We ran PBE on Nb3TaSe8 (P2/m) (+1% biaxial strain in the (100) plane) and found that its computed band gap is 0.00 eV. When Cr2SSe (P3m1) is calculated with HSE06, the net magnetization is 2.00 μB per atom. When Ni3CoGeSi3 (Pm) is calculated with GFN1-xTB (tight binding) (remark: doubtful: it relaxed to a cell whose proportions differ from the given one's by over 8%), the V/N is 13.3 Å³/atom. We ran PBE on a two-dimensional crystal of GeSSe (remark: doubtful: the gap is so narrow that the bands may be crossed or inverted) and found that its computed band gap is 0.14 eV. Experimentally, unstrained Co6ZrGe6 (P6/mmm) has a volume of 13.32 Å³/atom (diffraction). We ran WC on Co6ZrGe6 (P6/mmm) (-0.8% biaxial strain in the (11-20) plane) and found that its V/N is 12.8 Å³/atom. When ScBa2SbO6 (P4/mmm) is calculated with PBEsol, the effective mass of electrons is 0.36 mₑ. When YLuAl2O6 (P-3m1) (+0.8% biaxial strain in the (0001) plane) is calculated with PBE, the out-of-plane strain normal to (0001) is -0.834 %. When Bi2Na3PS6 (P-3m1) is calculated with MACE-MPA-0 (machine-learned potential), the lowest optical phonon frequency at Γ (imaginary shown as negative) is -244.3 cm⁻¹. When EuGa2As2 (P2/m) is calculated with PBE+U, the V/N is 24.8 Å³/atom. When Cs2MnFeS4 (Imm2) (-2% biaxial strain in the (001) plane) is calculated with PBE (remark: not the ground state), the V/N is 28.8 Å³/atom. We ran PBE+D3(BJ) on MoW3Se6Te2 (P3m1) and found that its directionally averaged hole effective mass (harmonic mean) is 0.969 mₑ. When InSc3N4 (P4/mmm) is calculated with SevenNet-0 (machine-learned potential), the formation energy per atom is -1.40 eV atom⁻¹.